First-principles data

r2SCAN+rVV10 predicts that Hf3S2Se2Te2 (C2) (remark: doubtful: it includes the strain energy of another functional's geometry) has a heat of formation of -1.46 eV atom⁻¹.

PBE+D3(BJ) predicts that an isolated sheet of monoclinic ordered Mo0.5W0.5S2 (C2/m) (1L nanosheet) has a heat of formation of -0.89 eV atom⁻¹.

PBE+D3(BJ) gives triclinic ordered HfSTe0.25Se0.75 (P1) (remark: doubtful: it relaxed to a cell whose proportions differ from the given one's by over 8%) a heat of formation of -1.45 eV atom⁻¹.

r²SCAN predicts that Li6VBr7Cl (I4mm) has a heat of formation of -1.79 eV atom⁻¹.

As measured, FeB (Pnma) has a formation enthalpy of -72.8 kJ/mol (orthorhombic, 298 K). PBE predicts that B27 iron monoboride (remark: doubtful: it includes the strain energy of another functional's geometry) has a heat of formation of -0.32 eV atom⁻¹.

r²SCAN gives rhombohedral scandium(III) telluride (Sc2Te3) (R-3m) (remark: doubtful: it includes the strain energy of another functional's geometry) a heat of formation of -1.38 eV atom⁻¹.

r²SCAN gives rhombohedral ordered Sn0.25Si0.75 (R3m) a heat of formation of 0.14 eV atom⁻¹.

Experimentally, TaS2 (P63/mmc) has a formation enthalpy of -354 kJ/mol (powder, Kubaschewski's thermochemical tables). r2SCAN+D3(BJ) predicts that 2H-tantalum disulfide (P6_3/mmc) has a heat of formation of -1.28 eV atom⁻¹.

SevenNet-0 (machine-learned potential) predicts that orthorhombic ordered NbAs0.5P0.5 (Imm2) has a heat of formation of -0.78 eV atom⁻¹.

PBE gives ScInN2 (P3m1) (remark: doubtful: it includes the strain energy of another functional's geometry) a heat of formation of -0.77 eV atom⁻¹.

PBE+D3(BJ) predicts that an isolated sheet of trigonal Hg1 Se3 Sn1 (P3m1) (1L nanosheet) has a heat of formation of -0.10 eV atom⁻¹.

PBE gives orthorhombic Cu2 O8 S1 Se1 (Amm2) (remark: doubtful: it includes the strain energy of another functional's geometry) a heat of formation of -0.71 eV atom⁻¹.

r²SCAN predicts that Sc2Al (P63/mmc) has a heat of formation of -0.39 eV atom⁻¹.

PBEsol gives orthorhombic Fe2 Ni9 Pt1 (Cmmm) (remark: doubtful) a heat of formation of -0.06 eV atom⁻¹.

SevenNet-0 (machine-learned potential) gives Mg3CdF8 (Cmmm) a heat of formation of -3.15 eV atom⁻¹.

As measured, SrHfO3 (monoclinic) has a formation enthalpy of -1783.6 kJ/mol (298 K). PBEsol predicts that tetragonal strontium hafnate (remark: doubtful: it includes the strain energy of another functional's geometry) has a heat of formation of -3.41 eV atom⁻¹.

PBE predicts that tetragonal ordered Hf1.5Zr0.5Au3In3 (I-42m) has a heat of formation of -0.27 eV atom⁻¹.

PBE+D3(BJ) gives monoclinic Bi1 Sb1 Te3 (C2/m) a heat of formation of -0.17 eV atom⁻¹.

r²SCAN gives rhombohedral Co1 Ir1 Ni2 Si8 (R-3m) a heat of formation of -0.42 eV atom⁻¹.

r²SCAN predicts that trigonal ordered GaP0.5As0.5 (P3m1) (remark: doubtful: it includes the strain energy of another functional's geometry) has a heat of formation of -0.46 eV atom⁻¹.

PBE predicts that triclinic Al2 As3 Ga4 P3 (P1) has a heat of formation of -0.45 eV atom⁻¹.

MACE-MPA-0 (machine-learned potential) gives triclinic As4 Mo2 P4 Re1 W1 (P1) a heat of formation of -0.25 eV atom⁻¹.

PET-OMAD-S+D3(BJ) (machine-learned potential) predicts that tetragonal ordered Cd0.5Mg0.375Zn0.125Te (I-4m2) has a heat of formation of -0.45 eV atom⁻¹.

PBE+D3(BJ) gives rhombohedral S1 Te1 W1 (R3m) a heat of formation of -0.47 eV atom⁻¹.